HSE06 predicts that Ba2IrO5 in No. 62 has a calculated least direct gap of 2.08 eV. at 0 K, r2SCAN predicts that Mg2CdZn2Te5 in No. 119 has a largest clamped Pockels coefficient r of 3.93 pm/V, a largest clamped n³r over the permittivity along the field of 7.04 pm/V and a clamped n³r in the best direction of 64.9 pm/V. RPBE predicts that Y4Ga2O9 in No. 14 (compare: mixture) has a volume in RPBE of 14.72 Å³ per atom and a formation energy in RPBE of -2.844 eV per atom. HSE06 gives ErBiO3 in No. 161 (remark: 4f moments left out) a net magnetic moment of 0.00 μB/atom. r2SCANh gives AgAlGeSe4 in No. 82 a calculated least direct gap of 2.59 eV, a calculated band gap with spin-orbit coupling of 2.41 eV, a density of 4.89 g/cm³ and an energy above competing phases of 2 meV/atom. When AgAlGeSe4 (phase not stated) is measured, the optical gap is 2.02 eV (298 K). HSE06 gives Na2Ca3I8 in R-3m a net magnetic moment of 0.00 μB/atom. HSE06 predicts that Cd3(AsO4)2 in No. 14 has a calculated band gap of 3.43 eV. r2SCAN+rVV10 predicts that fcc Pr has a shear modulus of 14 GPa and a Young's modulus of 38 GPa. In experiments on Pr (4-layer polytype, P63/mmc), the Young's modulus is 37.3 GPa (CRC handbook value). In experiments on Pr (P63/mmc), the shear modulus is 12.94 GPa.